DFT results

At the r²SCAN+U+rVV10 level, K2MnSnBr6 (R-3) shows a cell volume per atom of 32.4 Å^3/atom.
According to r2SCAN, InPt6V (P4/mmm) has a cell volume per atom of 15.5 Å^3/atom.
According to r2SCAN, Mg2TiAu3 (P4/mmm) has a cell volume per atom of 17.3 Å^3/atom.
Measurements on Ni2FeS4 (Fd-3m) find a volume of 15.14 Å³/atom (diffraction). According to r2SCAN, Ni2FeS4 (Fd-3m) has a cell volume per atom of 16.0 Å^3/atom.
According to r2SCAN, CuGeSiTi (P4/nmm) has a cell volume per atom of 14.2 Å^3/atom.
According to r2SCAN, Eu4CmS5 (I4/mmm) has a cell volume per atom of 24.6 Å^3/atom.
At the r2SCAN level, Pd2PtTe2 (Ibam) shows a cell volume per atom of 20.1 Å^3/atom.
According to r2SCAN, NbNi2Zn (Fm-3m) has a cell volume per atom of 12.9 Å^3/atom.
According to r2SCAN, Mo2N3 (Cm) has a cell volume per atom of 10.8 Å^3/atom.
According to r²SCAN+rVV10, AlBr12Pr7 (R-3) has a cell volume per atom of 33.7 Å^3/atom.
At the r2SCAN level, CaIrNi (Imma) shows a cell volume per atom of 16.4 Å^3/atom.
At the r²SCAN+U+rVV10 level, Cl6Rb2V (Immm) shows a cell volume per atom of 26.1 Å^3/atom.